| compound | space group | system | theory | remark | V/N [Å³ per atom] | observed |
|---|---|---|---|---|---|---|
| ordered K0.5Na0.5Br | P-3m1, no. 164 | - | r2SCAN | - | 30.9 | - |
| SrV2P4O14 | P-1, no. 2 | uniaxially strained by -0.75% along [010] | PET-OMat-S+D3(BJ) (machine-learned potential) | - | 12.4 | - |
| MoVC2 | P63mc, no. 186 | at 6 GPa | PET-OMat-S (machine-learned potential) | - | 10.8 | - |
| CsCu2Br3 | Cmcm, no. 63 | at 3 GPa | PBEsol | - | 24.5 | CsCu2Br3 (Cmcm) at ambient pressure: volume 29.52 Å³/atom (diffraction) |
| chalcopyrite LiInTe2 | - | - | PET-OMat-S+D3(BJ) (machine-learned potential) | - | 32.0 | - |
| WMo2Si6 | C222, no. 21 | - | PBEsol | - | 13.3 | - |
| Mg6Se5Te | P3m1, no. 156 | - | r2SCAN | - | 27.5 | - |
| EuCo2As2 | I4/mmm, no. 139 | - | MACE-MPA-0 (machine-learned potential) | doubtful: it relaxed to a cell whose proportions differ from the given one's by over 8% | 17.7 | - |
| Y2InGa5 | I4/mmm | - | PBE | - | 20.6 | - |
| C40 NbSi2 | P6422, no. 181 | - | r2SCAN | - | 14.5 | volume 14.60 Å³/atom (diffraction) |
| BeCo | Pm-3m | - | PET-OMat-S (machine-learned potential) | - | 8.7 | volume 8.85 Å³/atom (diffraction) |
| Fe2PtNi | Pmmm | +1.2% uniaxial strain along [010] | EAM (force field) | - | 11.8 | - |
| ordered In0.4Al0.6P | Imm2, no. 44 | (100)-plane biaxial strain: +2% | PET-OMAD-S+D3(BJ) (machine-learned potential) | - | 22.3 | - |
| MnFeGaAs | P21, no. 4 | (010)-plane biaxial strain: +0.75% | PET-OMat-S (machine-learned potential) | - | 13.5 | - |
| IrPdSi4 | R-3m, no. 166 | at 2 GPa | PBE | - | 15.7 | - |
| Ge4Si3C | P3m1, no. 156 | - | PET-MAD-S 1.6 (machine-learned potential) | - | 18.8 | - |